DFT results

intermetallic MgScPd4Sn2 (space group R-3m) / PET-OMat-S (machine-learned potential) / lowest Γ-point phonon frequency excluding acoustic modes (imaginary reported as negative): 47.09 1/cm
magnesium nickel oxide (Mg4NiO5) (space group C2/m) / DFT-r2SCAN / net spin moment: 0.20 μ_B/atom
cesium tetraiodoferrate(III) (space group P2_1/c) / r²SCAN+rVV10 (remark: not the ground state) / highest spin magnetic moment among all atomic sites: 3.718 μB
zinc hexafluorotitanate (space group R-3), (11-20)-oriented surface, film 13.3 angstroms in thickness / HISS (remark: doubtful: it includes the strain energy of another functional's geometry) / surface energy per unit area: 0.80 J m-2
SiAsS, neutral As vacancy in a sheet, 36-atom cell / DFT-HSE06 / vertical height h between the lowest and highest atoms: 3.227 Å / mean radial displacement of the defect's first coordination shell (positive outward): -0.314 Å / maximum displacement of a host atom from its unrelaxed position: 0.871 Å
CuAgN2C2O2 (space group P-1) / r²SCAN+D3(BJ) / energy at which optical absorption first reaches 10 per micrometre: 2.953 eV / reflectance (589 nm): 17.19 % / RI at 589 nm: 2.417 / 589 nm extinction coefficient: 0.001 / RI at 193 nm: 1.294 / 193 nm extinction coefficient: 1.095
sodium lanthanum niobium oxide (NaLa2NbO6) (space group R3), substitutional Pb on the La site (Pb_La) (site 2 of 2), 1 out of 6 / DFT-HSE06 / calculated widest gap in the density of states around EF: 2.937 eV / calculated highest occupied to lowest unoccupied eigenvalue gap: 0.966 eV / M_tot per cell: 1 μB / highest spin magnetic moment among all atomic sites: 0.158 μB
intermetallic LuMn4Al8 (space group C2/m), substitutional Ni on the Al site (Ni_Al) (14-fold site), 1 out of 16 / r²SCAN+rVV10 / substitution energy E_sub: 0.81 eV
ordered Hg0.6Zn0.4Se (space group Cm), substitutional Ag on the Hg site (Ag_Hg) (site 2 of 3), 1 out of 9 / DFT-PBEsol / substitution energy E_sub: 0.62 eV
cadmium tin selenide (CdSn5Se6) (space group C2/m), neutral Se antisite on the Sn site (Se_Sn) (site 3 of 3), 36-atom cell, chemical potentials of the pure elements / MACE-MPA-0 (machine-learned potential) / defect formation enthalpy ΔHf: 1.12 eV
NaAlSe2 (space group I-42d), (110) surface, 7.0 Å film / evGW0@r²SCAN / calculated Eg^dir: 5.462 eV
MgHgZn4Te6 (space group P3m1) / DFT-PBEsol / calculated widest gap in the density of states around EF: 0.525 eV / calculated highest occupied to lowest unoccupied eigenvalue gap: 0.525 eV
ZrP2O6F2, substitutional H on the F site (H_F) in a sheet, 1 out of 6 / DFT-PBEsol (remark: doubtful) / IP: 7.48 eV
ordered AlP0.4Sb0.6 (space group Imm2), neutral Sb antisite on the Al site (Sb_Al) (next to 4 Sb), 30-site supercell / DFT-HSE06 / calculated widest gap in the density of states around EF: 0.409 eV / calculated highest occupied to lowest unoccupied eigenvalue gap: 0.237 eV
cesium tetrachloromanganate(II) (space group C2/m), substitutional Bi on the Mn site (Bi_Mn), 1 out of 4 / DD-RSH-CAM / calculated highest occupied to lowest unoccupied eigenvalue gap: 2.611 eV / M_tot per cell: 4 μB / highest spin magnetic moment among all atomic sites: 4.675 μB
spinel magnesium orthogermanate, substitutional Bi on the Ge site (Bi_Ge), 1 out of 8 / MACE-MPA-0+D3(BJ) (machine-learned potential) / substitution energy E_sub: 2.43 eV
Ga4BNP4 (space group Cm) / DFT-PBEsol / lowest Γ-point phonon frequency excluding acoustic modes (imaginary reported as negative): 82.84 1/cm
Zr6N2O (space group Pnnm), (001)-oriented surface, film 19.5 angstroms in thickness / DFT-HSE06 (remark: doubtful: it includes the strain energy of another functional's geometry) / surface energy per unit area: 2.24 J m-2
Al2MgGeO6 (space group C2/c), (010)-oriented surface, film 10.2 angstroms in thickness / DFT-r2SCAN (remark: doubtful: it includes the strain energy of another functional's geometry) / surface energy per unit area: 1.59 J m-2
intermetallic LuPtSn (space group P-62m), (10-10)-oriented surface, film 19.1 angstroms in thickness / HISS / calculated Eg: 0.00 eV
titanium monosulfide (space group P-6m2), substitutional N on the S site (N_S), 1 out of 18 / DFT (LDA) / near-Fermi-level density of states (DOS, window half-width ≈ 0.4 eV): 0.464 states/eV per atom
intermetallic Y3Pd2 (space group P4/mbm) / DFT-r2SCAN / calculated Eg: 0.00 eV
iron monoboride (space group Cmcm) / N12 / near-Fermi-level density of states (DOS, window half-width ≈ 0.4 eV): 0.805 states/eV per atom / degree of spin polarisation around EF: -48.40 % / highest spin magnetic moment among all atomic sites: 1.438 μB; vs experiment: FeB (Pnma): ordered moment = 1.1 μB (for Fe, 4 K, magnetisation)
intermetallic Ag5Cu4 (space group P-3m1), (10-11)-oriented surface, film 9.5 angstroms in thickness / r²SCAN+SOC (remark: doubtful: it includes the strain energy of another functional's geometry) / surface energy per unit area: 1.06 J m-2
intermetallic Ni3In7 (space group Im-3m), substitutional Pb on the In site (Pb_In) (4-fold site), 1 out of 28 / HSEsol / near-Fermi-level density of states (DOS, window half-width ≈ 0.4 eV): 0.193 states/eV per atom
YGe2NbO8 (space group I-4m2), substitutional Sb on the Ge site (Sb_Ge) (site 1 of 2), 1 out of 6 / LAK (remark: doubtful: the moment doesn't fit the electron count, so bands are partly filled on this k-mesh) / M_tot per cell: 0.778 μB / highest spin magnetic moment among all atomic sites: 0.164 μB
SnHfS2Te2 (space group P-3m1), substitutional Se on the S site (Se_S), 1 out of 8 / OFR2 / near-Fermi-level density of states (DOS, window half-width ≈ 0.4 eV): 0.192 states/eV per atom
intermetallic ZrTiCoPd (space group P4mm), (110)-oriented surface, film 4.2 angstroms in thickness / DFT-PBEsol / surface energy per unit area: 1.78 J m-2
hafnium nickel germanide (HfNiGe) (space group F-43m), (110)-oriented surface, film 12.3 angstroms in thickness / DFT-HSE06 / IP: 4.19 eV
hafnium titanium nitride (Hf5TiN6) (space group P-6m2), substitutional Nb on the Hf site (Nb_Hf) (site 3 of 3), 1 out of 20 / DFT-r2SCAN / near-Fermi-level density of states (DOS, window half-width ≈ 0.4 eV): 0.255 states/eV per atom
potassium niobate (space group P4mm), substitutional Sb on the Nb site (Sb_Nb), doped with 12.5% antimony / DFT-HSE06 (remark: doubtful: the cells may differ in a second way, such as a distortion that only some of them made, so their differences needn't come from the stated change) / unit cell dimension a: 3.993 Å / lattice parameter c: 4.014 Å / ⟨d⟩ from the doped site to its 6 NNs: 1.999 Å / volume change per atom: -1.255 %
HfNiAuAl (space group P-3m1) / DFT-PBEsol / lowest Γ-point phonon frequency excluding acoustic modes (imaginary reported as negative): 89.26 1/cm